{"compound": "CuSnO2", "space_group": "P4mm", "system": "+4.5% uniaxial strain along [001]", "method": "PBE+D3(BJ)", "remark": "doubtful", "total energy per atom referenced to zero strain [meV per atom]": -0.212}
{"compound": "orthorhombic plumbous chloride", "system": "+2.25% biaxial strain in the (010) plane", "method": "PBEsol", "atomic volume [Å³/atom]": 26.0, "measured": "unstrained PbCl2 (Pnma): volume = 25.91 Å³/atom (diffraction)"}
{"compound": "FeWS3Se", "space_group": "P3m1", "method": "LDA", "magnetic moment per atom [μB per atom]": 0.27}
{"compound": "Pb3Hf2TiO9", "space_group": "Pm", "method": "HSE06", "computed energy band gap [eV]": 3.89}
{"compound": "SrZn2N2", "space_group": "P2/m", "system": "+1.6% uniaxial strain along [100]", "method": "PET-MAD-S 1.6 (machine-learned potential)", "atomic volume [Å³/atom]": 14.9}
{"compound": "PdNi7", "space_group": "Pmmm", "method": "LDA", "DOS within ~0.2 eV of E_F [states/eV per atom]": 1.783, "spin polarization near E_F [%]": -78.56, "max. atomic spin moment m_s [Bohr magnetons]": 0.680}
{"compound": "Mg3CuO4", "space_group": "C2/m", "method": "PBE", "mean distance between the copper site and the 6 closest atoms [Å]": 2.170}
{"compound": "TaWSSe3", "space_group": "P3m1", "method": "PBE", "remark": "doubtful: it includes the strain energy of another functional's geometry", "ΔH_f [eV atom⁻¹]": -0.73}
{"compound": "InGaNSb", "space_group": "R3m", "method": "MACE-MPA-0 (machine-learned potential)", "atomic volume [Å³/atom]": 22.2}
{"compound": "InAlB2N4", "space_group": "P3m1", "method": "LDA", "harmonic mean of the directional hole effective masses [m_0]": 0.916}
{"compound": "LiV2O4", "space_group": "Imma", "method": "r2SCAN", "magnetic moment per atom [μB per atom]": 0.43}
{"compound": "PbSi3C3Sn", "space_group": "P3m1", "method": "LDA", "remark": "doubtful: the k-mesh, or the interpolation on it, may be too coarse", "DOS within ~0.2 eV of E_F [states/eV per atom]": 0.220}